First-principles data

GGA-PBEsol run on Ag2 Cd1 S1 Sn1 Te3 [Cm], Cm atomic arrangement with 67% mixed pairs finished: cell volume per atom = 30 A^3/atom
GGA-PBEsol run on Cu2 Se4 Ti1 Tl2 [C2/m] finished: cell volume per atom = 21 A^3/atom
GGA-PBEsol run on SnHg3STe3 [P3m1] finished: cell volume per atom = 33 A^3/atom
TM run on CuCN2 [R-3m], -4.5% uniaxial strain along [0001] finished: cell volume per atom = 10 A^3/atom; vs observed: unstrained CuCN2 (Cmcm): volume 10.86 Å³/atom (diffraction)
PET-OMat-S (machine-learned potential) run on S1 Se2 Te1 Zn4 [Cm], +1.2% axial strain in the [010] direction finished: cell volume per atom = 24 A^3/atom
PET-OMAD-S (machine-learned potential) run on ThCr2Si2-type BaPd2As2, pressure: 3 GPa finished: cell volume per atom = 20 A^3/atom
HSE run on Ba3 O9 Pb1 Sn2 [P-3m1] finished: cell volume per atom = 15 A^3/atom
PET-OMat-S+D3(BJ) (machine-learned potential) run on zirconium silicon sulfide [P4/nmm] finished: cell volume per atom = 17 A^3/atom; vs observed: volume 16.86 Å³/atom (diffraction)